Crystal; Space group; Functional; Remark; Calculated band gap [eV]; experiment
RbLi2OsCl8; P-1; HSE06; -; 1.65; -
CsGaSnTe3; Cmcm; r2SCAN+rVV10; -; 0.00; -
SbP2O7; P21/c; HSE06; -; 4.22; -
KAg2GeF8; P-1; HSE06; -; 1.39; -
RbSb2; C2/m; GW (G₀W₀@r2SCAN); -; 1.16; -
SrSi6N8; Imm2; GW (G₀W₀@r2SCAN); -; 5.24; band gap = 3.6 eV (powder, diffuse reflectance edge)
NaBiGeS3; P21/m; HSE06; -; 1.59; -
AgMnSe2; Pm; HSE06; -; 0.61; -
Cr21Fe2C6; Fm-3m; r2SCAN; -; 0.00; -
NaCd2GaTe4; I-42m; HSE06; -; 1.79; -
rock-salt terbium antimonide; -; r2SCAN+rVV10; 4f levels left out; 0.00; -
silica; Fd-3m; HSE06; -; 7.16; SiO2 (quartz, P3121): band gap = 9.0 eV (approximate)
YIrBi; P-62m; r2SCAN; -; 0.00; -
MnNb4C2S4; P2/m; HSE06; -; 0.00; -
sodium metasilicate; Cmc21; GW (G₀W₀@r2SCAN); -; 7.58; -
Mg2Pt2Al; Immm; r2SCAN; -; 0.00; -
NaFe2Mo3O12; P-1; r2SCAN+U; -; 0.72; -
Ca(AsF3)(AsF6)2; P212121; r2SCAN; -; 6.13; -
FrFe2S3; Cmcm; r2SCAN+rVV10; -; 1.38; -
MgZnGe; P4/nmm; HSE06; -; 0.00; -
LaCrN2; Cmce; HSE06; -; 0.00; -
Zr3RhPd2Zn3; P-62m; r2SCAN; -; 0.00; -
MnSn2SbO8; Cmmm; HSE06; -; 2.47; -
NiGa2Cl8; C2/c; HSE06; -; 4.40; -